First-principles data

MACE-MPA-0 (machine-learned potential) run on Cd2GeMgO4 (P3m1, no. 156) finished: volume = 15.0 Å³/atom
PET-OMAD-S+D3(BJ) (machine-learned potential) run on hafnium tetrachloride (P2/c, no. 13) finished: volume = 25.4 Å³/atom [expt.: volume = 27.35 Å³/atom (diffraction)]
GGA-PBE run on AlMg (R-3m, no. 166) finished: volume = 19.5 Å³/atom
r²SCAN run on Al2InN4Y (P-42m, no. 111) finished: volume = 13.4 Å³/atom
r²SCAN run on AlIn5P6 (Cm, no. 8) finished: volume = 24.8 Å³/atom
GGA-PBEsol run on CdHg3MgSe5 (Imm2, no. 44) finished: volume = 28.1 Å³/atom
MACE-MPA-0 (machine-learned potential) run on CoNi4Si10 (R-3m), -3% uniaxial strain along [0001] finished: volume = 13.2 Å³/atom
PET-MAD-S 1.6 (machine-learned potential) run on LaN2OTa (Fmmm, no. 69), +2% uniaxial deformation along [010] finished: volume = 13.2 Å³/atom
PBE+D3(BJ) run on antimony trisulfide (Pnma, no. 62), -0.75% uniaxial deformation along [010] finished: volume = 23.4 Å³/atom [expt.: unstrained Sb2S3 (Pnma): volume = 24.30 Å³/atom (diffraction)]
GGA-PBEsol run on OsZr (Pm-3m) finished: volume = 17.0 Å³/atom [expt.: volume = 17.37 Å³/atom (diffraction)]
LDA run on ordered Sc0.75In0.25N (Cmmm, no. 65), biaxially strained by -2.4% in the (001) plane finished: volume = 10.9 Å³/atom
PBE+D3(BJ) run on ordered W0.75Mo0.25S2 (P-6m2, no. 187), under 6 GPa finished: volume = 16.0 Å³/atom
r²SCAN run on NiPt (P-6m2, no. 187) finished: volume = 13.3 Å³/atom
GGA-PBE run on magnesium ditelluride (R-3m, no. 166) finished: volume = 33.6 Å³/atom [expt.: MgTe2 (Pa-3): volume = 28.89 Å³/atom (diffraction)]
PET-OMat-S+D3(BJ) (machine-learned potential) run on ordered ZrBr2.5Cl1.5 (P1, no. 1), biaxially strained by -2.4% in the (010) plane finished: volume = 29.7 Å³/atom
SevenNet-0 (machine-learned potential) run on N3NbTa2 (Cm, no. 8), biaxially strained by -2% in the (001) plane finished: volume = 10.8 Å³/atom
GGA-PBE run on AgClPSb (Pm, no. 6), under 1.5 GPa finished: volume = 21.8 Å³/atom
GGA-PBEsol run on HfO6Sr2Zr (P4/mmm, no. 123), under 2 GPa finished: volume = 13.8 Å³/atom
GGA-PBE run on CaO6PbZr2 (Pmm2, no. 25) finished: volume = 14.7 Å³/atom
MACE-MPA-0 (machine-learned potential) run on O5SbTa (I4mm, no. 107) finished: volume = 19.0 Å³/atom
GGA-PBEsol run on Al4IrPt3 (R3, no. 146) finished: volume = 14.3 Å³/atom
rigid-ion Morse (force field) run on O6SnSr2Zr (I4/m, no. 87) finished: volume = 13.7 Å³/atom
PET-OMat-S (machine-learned potential) run on ilmenite sodium antimonate (R-3, no. 148), biaxially strained by +1% in the (0001) plane finished: volume = 13.8 Å³/atom [expt.: unstrained NaSbO3 (R-3): volume = 12.92 Å³/atom (diffraction)]
GGA-PBEsol run on YFe5 (P6/mmm), -3% biaxial strain in the (0001) plane finished: volume = 12.9 Å³/atom [expt.: unstrained YFe5 (P6/mmm): volume = 13.90 Å³/atom (diffraction)]
r2SCAN+D3(BJ) run on B3P2As (I-4m2), +0.5% uniaxial strain along [100] finished: volume = 12.2 Å³/atom
r²SCAN run on rock-salt HfC (Fm-3m), -1.5% biaxial strain in the (110) plane finished: volume = 12.2 Å³/atom
LDA run on Ba4MoWCr2O12 (I4/mmm) (remark: not the ground state) finished: volume = 12.2 Å³/atom
EAM (force field) run on gamma-TiCu (P4/nmm), +0.8% uniaxial strain along [100] finished: volume = 14.9 Å³/atom [expt.: unstrained TiCu (P4/nmm): volume = 14.22 Å³/atom (diffraction)]
GGA-PBE run on SnSi4Ge5 (R3m), +1% biaxial strain in the (11-20) plane finished: volume = 23.8 Å³/atom
r2SCAN+D3(BJ)-ATM run on MoSSe (P-6m2, no. 187) finished: volume = 19.4 Å³/atom
GFN1-xTB (tight binding) run on Pb3SnTe4 (Pm-3m, no. 221) finished: volume = 28.7 Å³/atom
WC run on hexagonal lanthanum oxide (P-3m1, no. 164) finished: volume = 16.1 Å³/atom [expt.: La2O3 (Ia-3): volume = 18.62 Å³/atom (diffraction)]